Computed values

tetragonal AgInS2, -3% (110) biaxial strain by SevenNet-l3i5 (machine-learned potential) -> cell volume per atom 24.6 Å³ per atom; vs lab value: unstrained AgInS2 (I-42d): volume 24.16 Å³/atom (diffraction)
TaPbSe2 (P-6m2) by PET-MAD-S 1.6 (machine-learned potential) -> cell volume per atom 24.8 Å³ per atom; vs lab value: volume 23.96 Å³/atom (diffraction)
WC-type NbN (P-6m2), at 12 GPa by PBEsol -> cell volume per atom 10.3 Å³ per atom; vs lab value: NbN (P-6m2) at ambient pressure: volume 10.44 Å³/atom (diffraction)
NaLaZr2O6 (P4/mmm) by PBE -> cell volume per atom 14.1 Å³ per atom
Cr3Si (Pm-3n), -2.4% biaxial strain in the (111) plane by PET-OMAD-S (machine-learned potential) -> cell volume per atom 10.8 Å³ per atom; vs lab value: unstrained Cr3Si (Pm-3n): volume 11.81 Å³/atom (diffraction)
TaMnB4 (R3m), +1% biaxial strain in the (0001) plane by MACE-MPA-0 (machine-learned potential) -> cell volume per atom 8.9 Å³ per atom
ZrI4 (P-43m) by LDA -> cell volume per atom 41.8 Å³ per atom
CsAuC2N2 (R-3) by SevenNet-0 (machine-learned potential) -> cell volume per atom 31.5 Å³ per atom
VW (Cmmm) by PBEsol -> cell volume per atom 14.4 Å³ per atom
Mg8S7Se (P3m1) by PW91 -> cell volume per atom 24.1 Å³ per atom
MgZnPI (P3m1), -0.8% biaxial strain in the (0001) plane by PBEsol -> cell volume per atom 27.5 Å³ per atom
cubic Rb2PtI6 by PBEsol -> cell volume per atom 38.4 Å³ per atom; vs lab value: volume 39.20 Å³/atom (diffraction)
In2SeS (R3m) by PBE+D3(BJ) -> cell volume per atom 27.5 Å³ per atom
BaSrHf2O6 (Imm2), at 10 GPa by vdW-DF-C09 -> cell volume per atom 13.3 Å³ per atom
Si3CGe2 (P3m1), -1% biaxial strain in the (10-10) plane by PBEsol -> cell volume per atom 17.1 Å³ per atom
PdNiSi (P3m1), uniaxially strained by +1.5% along [1-100] by r²SCAN (remark: doubtful: it relaxed to a cell whose proportions differ from the given one's by over 8%) -> cell volume per atom 13.2 Å³ per atom
PtNiGeSi (Pmn21) by LDA -> cell volume per atom 13.9 Å³ per atom
Ga7NSb6 (R3m) by r²SCAN -> cell volume per atom 26.4 Å³ per atom
Si3GeSn2 (Imm2), +2% biaxial strain in the (001) plane by GFN1-xTB (tight binding) -> cell volume per atom 25.8 Å³ per atom
SiGe7 (P-43m), +2% (110) biaxial strain by GFN1-xTB (tight binding) -> cell volume per atom 24.7 Å³ per atom
Ga5AlN6 (P3m1), -0.5% (0001) biaxial strain by GFN1-xTB (tight binding) -> cell volume per atom 12.8 Å³ per atom
rhombohedral GaF3 by PBEsol -> cell volume per atom 11.8 Å³ per atom; vs lab value: volume 11.77 Å³/atom (293 K, diffraction)
HfSiGe2 (P-4m2) by r²SCAN (remark: doubtful: two programs disagree under PBEsol) -> cell volume per atom 24.7 Å³ per atom
Cd3ZnS3Se (Pm), uniaxially strained by +0.75% along [010] by r²SCAN -> cell volume per atom 24.8 Å³ per atom
Ru4SbP (P4mm) by PET-OMat-S (machine-learned potential) -> cell volume per atom 15.5 Å³ per atom
Cd2MgTe3 (I-4m2) by PBE -> cell volume per atom 35.4 Å³ per atom
Na2Li3F5 (I4/mmm), -3% biaxial strain in the (001) plane by PBE -> cell volume per atom 10.2 Å³ per atom
Cd4Hg2SSe5 (P3m1), uniaxially strained by +1% along [0001] by PET-OMat-S (machine-learned potential) -> cell volume per atom 29.7 Å³ per atom
TaSbO5 (Pm) by r²SCAN -> cell volume per atom 13.7 Å³ per atom
V2CP (P4/mmm) by PBEsol -> cell volume per atom 11.1 Å³ per atom
Ti2GeSi3 (C2) by PBE -> cell volume per atom 14.7 Å³ per atom
CeYCo4Si4 (C2/m), +1% (001) biaxial strain by LDA -> cell volume per atom 14.3 Å³ per atom